Calculated properties

Compound, Space group, System, Method, Remark, Result, experiment
ordered Ga2Se0.5S2.5, -, "ultrathin sheet, cell parameters taken from Sc4SeS5", r2SCAN+D3(BJ), doubtful, ionisation energy 6.28 eV, -
NiAs-type manganese selenide, "P6_3/mmc, no. 194", ε_biax = +3% in the (0001) plane, PBE, -, magnetic moment 0.00 μ_B/atom, -
La2NP, "R-3m, no. 166", -, PBE, -, ΔH_f -1.32 eV/atom, -
ordered Ta1.5Nb1.5Sn, "Pmm2, no. 25", -, MACE-MPA-0 (machine-learned potential), -, frequency of the lowest Γ-point optical mode (negative values denote imaginary frequencies) 61.62 cm^-1, -
ordered AlP0.5As0.5, "R3m, no. 160", ε_biax = +2.25% in the (11-20) plane, PBE, -, volume per atom 22.9 A^3/atom, -
HfTaSe4, P2/m, "+2.4% biaxial strain in the (100) plane, other dimensions held", PBE+D3(BJ), -, average nearest-neighbor distance ⟨d_NN⟩ 2.629 Å; minimum first-shell coordination distance d_min of Se 2.617 Å; longest Se bond length in the first coordination shell 2.679 Å, -
Pb2STe, R-3m, -, PBEsol, -, volume per atom 29.3 A^3/atom, -
In2GaAl4P7, "Imm2, no. 44", ε_biax = +1% in the (001) plane, PBE, -, lattice parameter along the a axis 4.017 Å; length of lattice vector b 28.13 Å; lattice parameter c 5.580 Å; D_calc 3.287 g/cc; average nearest-neighbor distance ⟨d_NN⟩ 2.415 Å; minimum first-shell coordination distance d_min of In 2.542 Å, -
Hg2AsBr, "P3m1, no. 156", cell parameters taken from Cd2AsBr, MACE-MPA-0 (machine-learned potential), without LO-TO splitting, highest phonon wavenumber at q = 0 (without LO–TO splitting) 186 cm^-1, -
CdMgSn2O6, R3, -1.2% biaxial strain in the (11-20) plane, r2SCAN+D3(BJ), -, electron band mass 0.25 m0, -
Zr3N2O3, "Cmc2_1, no. 36", ε_biax = +0.75% in the (001) plane, PBEsol, -, volume per atom 14.3 A^3/atom, -
VHfS2Se2, -, "ultrathin sheet, strained +1.5% along both in-plane axes", PBE, doubtful, longest V bond length in the first coordination shell 2.576 Å, -
Pb2TiNbO6, P4/mmm, -, MACE-MPA-0 (machine-learned potential), without LO-TO splitting, highest phonon wavenumber at q = 0 (without LO–TO splitting) 455 cm^-1, -
PTaO4, "Cmmm, no. 65", +1% axial strain in the [010] direction, PBEsol, -, longest O bond length in the first coordination shell 1.762 Å; average transverse strain -0.150 %, -
Sc2GaN3, "P-3m1, no. 164", -, GW (G0W0 from PBEsol), -, calculated E_g (direct) 3.064 eV, -
CuCrO2, C2/m, +0.5% biaxial strain in the (001) plane, PBEsol, -, magnetic moment 0.00 μ_B/atom, -
LiTl2Bi3Se6, "C2/m, no. 12", ε_biax = -0.75% in the (010) plane, PBE, -, calculated band gap 0.40 eV, -
Sr2PbTiO6, "P4mm, no. 99", shear strain of +3% between the [110] and [001] directions, mBJ, -, electron band mass 0.42 m0, -
MnP2O7, P63/m, no spin, PBEsol, -, lattice parameter along the a axis 4.869 Å; lattice parameter c 12.18 Å; D_calc 3.041 g/cc; average nearest-neighbor distance ⟨d_NN⟩ 1.564 Å, -
ordered In0.75Al0.25P, "P-43m, no. 215", "(001) in-plane biaxial strain of +2.4%, no out-of-plane cell relaxation", r2SCAN, -, calculated E_g (direct) 1.307 eV, "In0.75Al0.25P (alloy, P63mc): band gap = 2.05 eV (nanostructure, 300 K, cathodoluminescence)"
VNi5Co4, "P4/mmm, no. 123", -, PET-OMat-S (machine-learned potential), without LO-TO splitting, highest phonon wavenumber at q = 0 (without LO–TO splitting) 242 cm^-1, -
Cs2SnPbCl3Br3, "Pm, no. 6", -, PBE+D3(BJ), -, volume per atom 36.6 A^3/atom, -
Al2Cu, "P4/mmm, no. 123", -, AM05, -, ΔH_f 0.01 eV/atom, Al2Cu (I4/mcm): formation enthalpy = -9.75 kcal/mol (298 K)
NiAgAl2, "R3m, no. 160", "(0001) in-plane biaxial strain of +3%, no out-of-plane cell relaxation", r2SCAN, -, "near-Fermi-level density of states (DOS, window half-width ≈ 0.2 eV) 0.500 states/eV per atom; average Fermi velocity 5.461 10⁵ m/s", -
VMnP, "P4/nmm, no. 129", ε_biax = +2% in the (110) plane, PBE, -, volume per atom 12.5 A^3/atom, -
gold (Au), "Fm-3m, no. 225", "(001) in-plane biaxial strain of +4.5%, no out-of-plane cell relaxation", PBE, -, average nearest-neighbor distance ⟨d_NN⟩ 3.005 Å; minimum first-shell coordination distance d_min of Au 3.005 Å; longest Au bond length in the first coordination shell 3.071 Å, -
ordered AlP0.5Sb0.5, "R3m, no. 160", -, GW (G0W0 from PBEsol), -, calculated E_g (direct) 1.131 eV, -
BaFe2P2O8, "P-1, no. 2", +2.4% axial strain in the [010] direction, revTPSS, -, magnetic moment 0.62 μ_B/atom, -
MoMn, R-3m, -, MACE-MPA-0 (machine-learned potential), not the ground state, ΔH_f 0.30 eV/atom, -
PbSnSSe, "Pmm2, no. 25", "(001) in-plane biaxial strain of -2.25%, no out-of-plane cell relaxation", PBE, without LO-TO splitting, highest phonon wavenumber at q = 0 (without LO–TO splitting) 157 cm^-1, -
CuAu-ordered GaP0.5As0.5, "P-4m2, no. 115", cell parameters taken from Al2PAs, HSE06@PBE, -, calculated E_g (direct) 1.815 eV, "GaP0.5As0.5 (alloy, F-43m): smallest direct gap = 2.04 eV (polycrystal, 1e+17 carriers per cm³, 300 K, electroreflectance)"
Fe2NiSn, "Ama2, no. 40", -, PBE, -, ΔH_f 0.00 eV/atom, -